Formula, Space group, Case, Method, Remark, Result, measured
Cu₅Co₃, #187, under an applied pressure of 12 GPa, r2SCAN meta-GGA, -, magnetization M 0.7 μB per atom, -
PbPTe₃, #14, -, mBJ, -, CBM effective mass 0.40 m0, -
HfZr₂NbO₈, #25, +2% isotropic strain within the (001) plane, SCAN, -, calculated band gap 0.0 eV, -
Sc₂YGaAs₄, #47, under an applied pressure of 5 GPa, r2SCAN meta-GGA, -, average DOS within approximately ±0.2 eV of the Fermi level 0.138 states/eV per atom, -
Ga3AlO6, Cm, -, PBE+D3, -, cell volume per atom 11 Å^3/atom, -
Nb₅MoN₆, #38, -, PET-OMAD-S (machine-learned potential), -, isotropic shear modulus μ (Hill approximation) 170.1 GPa; polycrystalline Young's modulus (Hill) 429.7 GPa, -
tetradymite-type Sb₂SeTe₂, -, -, PBE+D3(BJ), -, a 4.190 Å; unit cell dimension c 29.34 Å; ρ 6.451 g/cm3; ⟨d_NN⟩ 2.986 Å; shortest center-to-vertex distance in the Te coordination polyhedron 2.984 Å; distance from Te to its farthest first-shell neighbor 2.984 Å, "a = 4.188, c = 29.937 Å (302 K, diffraction)"
TbTe, P-6m2, -, DFT (PBE), -, ρ 7.589 g/cm3; ⟨d_NN⟩ 3.176 Å; a 4.201 Å; unit cell dimension c 4.102 Å; avg. NN distance at the Tb site (6 neighbors) 3.176 Å, -
Ga₂AlP₂Sb, #156, -, DFT (PBE), -, B_0 64 GPa, -
LiInSnO₄, #26, -, MACE-MPA-0 (machine-learned potential), -, cell volume per atom 12 Å^3/atom, -
HfZr₂SiO₈, #12, -, SevenNet-0+D3(BJ) (machine-learned potential), without LO-TO splitting, ω_max(Γ) 785 cm⁻¹, -
GeSi₂, #8, "uniaxially strained by +2% along [010], zero transverse strain", DFT (PBEsol), -, ⟨d_NN⟩ 2.381 Å; shortest center-to-vertex distance in the Ge coordination polyhedron 2.382 Å; distance from Ge to its farthest first-shell neighbor 2.437 Å, -
WTi3O8, C2/m, +2.25% biaxial strain in the (010) plane, DFT-LDA, doubtful, cell volume per atom 11 Å^3/atom, -
Sb₄N₃F₃, #12, -, SevenNet-0 (machine-learned potential), without LO-TO splitting, ω_max(Γ) 549 cm⁻¹, -
AuSn₈Sb, #21, +4.5% isotropic strain within the (100) plane, PET-OMAD-S (machine-learned potential), -, strain energy E_s 16.28 meV atom⁻¹; mean in-plane stress σ_∥ (positive = tensile) 1.934 GPa, -
ZrSnCl6, P-31m, -, DFT-LDA, -, calculated minimum vertical band gap 2.377 eV, -
ZrSi2N4, Pm, +1% uniaxial strain along [100], DFT (PBE), -, a 7.935 Å; b 3.085 Å; unit cell dimension c 7.855 Å; ρ 3.859 g/cm3; ⟨d_NN⟩ 1.802 Å; shortest center-to-vertex distance in the Si coordination polyhedron 1.707 Å, -
CuP2BiSe6, P-31c, +1.5% uniaxial strain along [11-20], HSE06 hybrid DFT, -, calculated minimum vertical band gap 1.532 eV, "unstrained CuP2BiSe6 (P-31c): band gap 1.2 eV (powder, 295 K, diffuse reflectance)"
InGa3S4, P3m1, -3% uniaxial strain along [1-100], MACE-MPA-0+D3(BJ) (machine-learned potential), -, "strain energy E_s 5.890 meV atom⁻¹; σ (uniaxial, tension positive) -2.750 GPa", -
Ga₂AlN₂Sb, #156, -, PET-MAD-S 1.6 (machine-learned potential), -, wavenumber of the lowest-lying optical phonon at the Brillouin zone centre (negative if imaginary) 48.82 cm⁻¹, -
RbPbBr₂I, #123, -, GW (G0W0@PBE), -, calculated minimum vertical band gap 2.318 eV, -
NiAg₃, #221, -, PET-OMat-S (machine-learned potential), -, isotropic shear modulus μ (Hill approximation) 31.46 GPa; polycrystalline Young's modulus (Hill) 86.04 GPa; elastic tensor component C11 128.4 GPa; elastic tensor component C12 97.89 GPa; elastic tensor component C44 50.85 GPa; Poisson's ratio (Voigt–Reuss–Hill average) 0.367, -
copper monochloride (CuCl), #129, -, optB88-vdW, -, wavenumber of the lowest-lying optical phonon at the Brillouin zone centre (negative if imaginary) 47.29 cm⁻¹, -
ordered AlTa₀.₅Nb₀.₅O₄, #5, -, DFT (PBEsol), -, calculated band gap 2.8 eV, -
In2Ga2N3As, Pmm2, +1.5% biaxial strain in the (100) plane, MACE-MPA-0 (machine-learned potential), -, strain energy E_s 3.678 meV atom⁻¹; mean in-plane stress σ_∥ (positive = tensile) 2.394 GPa, -
GeSb₂SeTe₃, -, "nanosheet, ε = +1% along the shortest lattice translation, zero transverse strain", DFT (PBE), doubtful, CBM depth below vacuum 4.8 eV, -
LaPdFeGe2, F222, "-2.4% biaxial strain in the (001) plane, other dimensions held", DFT (PBE), -, magnetization M 0.0 μB per atom, -
TiYTa₂O₈, #5, -, DFT (PBE), -, magnetization M 0.1 μB per atom, -
PbGe15, P3m1, -, PET-OMat-S (machine-learned potential), -, cell volume per atom 25 Å^3/atom, -
ordered Hf₀.₅Zr₀.₅S₀.₇₅Se₁.₂₅, #156, +1% isotropic strain within the (0001) plane, PW91, doubtful: the gap is so narrow that the bands may be inverted, CBM effective mass 0.47 m0, -
Ho₃Co₃As₅, #12, -, DFT (PBE), -, a 18.63 Å; b 5.633 Å; unit cell dimension c 8.783 Å; angle β between the conventional lattice vectors a and c 117.9 degrees, -
magnesium silicon diphosphide (MgSiP₂), #156, -, MACE-MPA-0 (machine-learned potential), -, formation energy -0.3 eV/atom, -